Crystal & Space group & System & measured & Functional & Calculated band gap [eV] \\
\hline
tetragonal Zr2Ta3NbN2 & P4mm & - & - & HSE06 hybrid DFT & 0.00 \\
rhombohedral Cs2FeSe2O6 & R-3m & - & - & HSE06 hybrid DFT & 3.56 \\
tetragonal MgHfPtZn & P4_2/mmc & biaxial ε_∥ = +1.2%, (001) plane & - & HSEsol+SOC & 0.00 \\
monoclinic Li2HgGeS3Se & Cm & - & - & GGA-PBEsol & 1.43 \\
cubic NiZnSi6N6 & Fm-3m & - & - & GGA-PBEsol & 0.48 \\
tetragonal RbBe4As3 & P4/mmm & using the CsBe4As3 cell parameters & - & sX-LDA & 0.83 \\
trigonal TiSnPtS6 & P-31c & using the HfSnPtS6 cell parameters & - & optB86b-vdW & 0.51 \\
orthorhombic RuCo3Si8 & Cmmm & pressure: 4 GPa & - & DFT-LDA & 0.00 \\
monoclinic SrCaO4 & C2 & - & - & RS-DDH & 6.20 \\
cubic Ti4Rh4Sb3As & P-43m & - & - & HSE06 hybrid DFT & 1.51 \\
NiCoSi4 & R-3m & - & - & r2SCAN meta-GGA & 0.00 \\
hexagonal Zr3Ir2RhAl3 & P-62m & - & - & HSE06 hybrid DFT & 0.00 \\
trigonal TiMoTaO6 & P-31c & +1.5% axial strain in the [11-20] direction & - & HSE06 hybrid DFT & 1.65 \\
triclinic C6Al2Cl10N2S4 & P-1 & pressure: 4.5 GPa & - & HISS & 1.75 \\
rhombohedral GaAlO3 & R3m & - & GaAlO3 (alloy, R-3c): band gap 6.45 eV (film, XPS energy-loss onset) & GGA-PBEsol & 2.96 \\
tetragonal Nb3Ag & P4/nmm & - & Nb3Ag (phase not stated): band gap 0 eV (a metal, no gap) & HSE06 hybrid DFT & 0.00 \\
ZrSn2Se6 & P-31c & - & - & HSE06+D3(BJ) & 0.76 \\
LaCuGa3 & I4mm & +2% uniaxial strain along [110], other dimensions held & unstrained LaCuGa3 (I4mm): band gap 0 eV (a metal, no gap) & r2SCAN meta-GGA & 0.00 \\
Mg2GeO4 & I-42d & - & Mg2GeO4 (spinel, Fd-3m): optical gap 5.1 eV (film, spectroscopic ellipsometry) & r2SCANh & 4.88 \\
monoclinic NbWMoSe6 & Cm & biaxial ε_∥ = -1%, (010) plane & - & GFN1-xTB (tight binding) & 0.00 \\
cubic SnTiBr6 & Fm-3m & - & - & B3LYP & 2.49 \\
CuAlF6 & P3 & - & - & optPBE-vdW & 0.00 \\
tetragonal ZnSnO3 & I4/mcm & - & ZnSnO3 (R-3): optical gap 3.7 eV (at an unstated temperature, by optical absorption) & M06-2X & 5.50 \\
orthorhombic Ga2AlPAs2 & Imm2 & biaxial ε_∥ = -1%, (010) plane & - & HSE06@PBE & 1.93 \\